Computed values

- B2 Co3 Zr1 in No. 191, -1% uniaxial strain along [11-20]: DFT (r2SCAN) volume per atom 10.1 A^3/atom [lab value: unstrained B2 Co3 Zr1 (P6/mmm): volume 10.39 Å³/atom (diffraction)]
- anti-CdCl2-type Cs<sub>2</sub>O in No. 166, at 1 GPa: PET-OMat-S (machine-learned potential) volume per atom 33.3 A^3/atom [lab value: Cs2O (R-3m) at ambient pressure: volume 33.10 Å³/atom (diffraction)]
- Hf1 Nb5 Si6 Ti4 in No. 38: DFT (PBE) volume per atom 15.9 A^3/atom
- B2 Fe1 Ni1 in No. 31, +1.2% biaxial strain in the (001) plane: PET-MAD-S 1.6 (machine-learned potential) volume per atom 7.8 A^3/atom
- Se in No. 51, +3% biaxial strain in the (001) plane: PBE+D3(BJ) (remark: doubtful: it relaxed to a cell whose proportions differ from the given one's by over 8%) volume per atom 22.4 A^3/atom [lab value: unstrained Se (P21/c): volume 30.28 Å³/atom (diffraction)]
- Hf1 O4 Zr1 in No. 7: DFT (PBE) volume per atom 11.7 A^3/atom
- Ba2AlTaO6 in Fm-3m: vdW-DF-C09 volume per atom 12.6 A^3/atom
- spinel CuGa<sub>2</sub>O<sub>4</sub>: DFT (PBEsol) volume per atom 10.3 A^3/atom
- Ga1 K3 P2 in No. 15: PET-OMat-S (machine-learned potential) volume per atom 37.8 A^3/atom
- N3 Nb1 Ti2 in No. 164: PET-OMat-S (machine-learned potential) volume per atom 10.1 A^3/atom
- MgCd5S3Te3 in Pm, +2.4% biaxial strain in the (001) plane: PET-OMat-S (machine-learned potential) volume per atom 31.2 A^3/atom
- In2 N3 Y1 in No. 164: DFT (PBE) volume per atom 13.6 A^3/atom
- cubic CaHfO<sub>3</sub>: vdW-DF volume per atom 14.2 A^3/atom
- Fe1 Ru1 Si4 in No. 166: DFT (PBEsol) volume per atom 13.7 A^3/atom
- Ge4 Sn1 Te5 in No. 8: MACE-MPA-0 (machine-learned potential) volume per atom 29.6 A^3/atom
- Al1 As2 Ga1 in No. 115: DFT (PBEsol) volume per atom 22.8 A^3/atom